norbergite-type Fe3BO6: calculated and measured properties

Volume. In the lab it is 9.60 Å³/atom (diffraction) and 9.57 Å³/atom (diffraction). Calculations give 9.62 Å³/atom with r²SCAN+U, 9.51 Å³/atom with r²SCAN and 9.54 Å³/atom with HSE06.

Néel temperature. Measurements give 508 K. Calculations give 419 K with r²SCAN+U.